DFT results

We ran B3LYP on ordered Mg0.5Zn0.5O in P-4m2 (+1% biaxial strain in the (001) plane) and found that its calculated band gap is 3.9 eV. When Mg0.5Zn0.5O (alloy, P63mc) is measured, the band gap is 4.5 eV (film).

When Ta2CAs in R3m is calculated with PBEsol (remark: without LO-TO splitting), the top optical phonon is 629 cm⁻¹.

We ran evGW0@r2SCAN on chalcopyrite AGS in I-42d and found that its calculated band gap is 2.3 eV. In the lab, it shows a band gap of 2.73 eV.

We ran PBEsol on Fe4HfSi3 in P4/mmm (-3% biaxial strain in the (001) plane, other dimensions held) and found that its lowest optical phonon at the zone centre (negative if imaginary) is 195.0 cm⁻¹.

When In3AlNP3 in Cm is calculated with GFN1-xTB (tight binding), the lowest optical phonon at the zone centre (negative if imaginary) is 42.08 cm⁻¹.

When monoclinic gallium sesquisulfide is calculated with r²SCAN, the shear modulus (Hill average) is 27.01 GPa, the Young's modulus (Hill average) is 65.54 GPa, the Poisson's ratio (Hill average) is 0.213, the longitudinal speed of sound in a polycrystal is 4.553 km/s, the transverse speed of sound in a polycrystal is 2.749 km/s and the elastic Debye temperature is 323.5 K.

When ordered Al2Se1.5S1.5 in Cm is calculated with r2SCAN+D3(BJ) (remark: doubtful), the hole mass (harmonic mean over directions) is 0.681 m_e.

When ZrV4W in F-43m is calculated with GAM, the density of states within about 0.2 eV of the Fermi level is 1.825 states/eV per atom.